Compound, Symmetry, Case, expt., Functional, Remark, Result
rhombohedral sodium lanthanum titanate, "R3, #146", -, -, PBEsol+U, -, directionally averaged hole effective mass (harmonic mean) 2.467 m_0
trigonal BeCd5Te6, "P3m1, #156", -1.2% biaxial strain in the (11-20) plane, -, r2SCAN, -, directionally averaged hole effective mass (harmonic mean) 0.301 m_0; ΔE vs. the undeformed cell 2.127 meV atom⁻¹; mean in-plane stress (negative in compression) -0.773 GPa
Co6Li2CdSi3, Cmmm, on the lattice of Co6Zn2CdSi3, -, PBEsol, -, magnetic moment per atom 0.00 Bohr magnetons per atom
trigonal Al6TeSe2S3, "P3m1, #156", on the lattice of Ga6TeSe2S3, -, HSE06+D3, -, strong-absorption onset (α = 10 μm⁻¹) 3.409 eV; reflectance R at λ = 589 nm 19.52 %; RI at 589 nm 2.583; imaginary part of the refractive index at 589 nm 0.000; RI at 193 nm 2.503; imaginary part of the refractive index at 193 nm 2.210
rhombohedral Cd7Se6Te, "R3m, #160", -, -, PBEsol, -, average volume per atom 29.0 Å³ per atom
monoclinic C2H6N4Se2, "P21/c, #14", -, -, rVV10, -, conduction-band effective mass 3.31 m_0
rhombohedral CsClF6, "R-3m, #166", -, -, SevenNet-0 (machine-learned potential), -, average volume per atom 19.9 Å³ per atom
monoclinic Ga3BP2Sb2, "Cm, #8", -, -, PBEsol, doubtful: it relaxed to a cell whose proportions differ from the given one's by over 8%, average volume per atom 21.5 Å³ per atom
monoclinic Bi3As5Te6, "Pm, #6", -1% biaxial strain in the (001) plane, -, PBEsol, -, calculated bandgap 0.00 eV
rhombohedral FeCu2Al4, "R-3m, #166", R-3m order with 50% unlike pairs, -, vdW-DF-cx, doubtful: it includes the strain energy of another functional's geometry, energy relative to the R-3m ordering with 100% unlike pairs 51.21 meV atom⁻¹
orthorhombic SnGe3Se3Te, "Amm2, #38", +1% biaxial strain in the (100) plane, -, PBEsol, -, average volume per atom 24.4 Å³ per atom
triclinic ReWCr10, "P-1, #2", -, -, PBEsol, -, E_form 0.04 eV per atom
NaZrPO5, C2/c, -, -, GAM, -, average volume per atom 13.3 Å³ per atom
wadsleyite (magnesium orthosilicate), -, at 10 GPa, "Mg2SiO4 (beta, Imma) at ambient pressure: refractive index 1.702 (mean index of birefringent phase)", PBEsol, -, strong-absorption onset (α = 10 μm⁻¹) 6.615 eV; reflectance R at λ = 589 nm 7.673 %; RI at 589 nm 1.766; imaginary part of the refractive index at 589 nm 0.000; RI at 193 nm 2.044; imaginary part of the refractive index at 193 nm 0.133
cubic ytterbium monoselenide, "Pm-3m, #221", -, YbSe (Fm-3m): volume 22.67 Å³/atom (diffraction), r2SCAN, -, average volume per atom 23.3 Å³ per atom
Cu3Au-type TiIr3, -, -, -, HISS, -, calculated bandgap 0.00 eV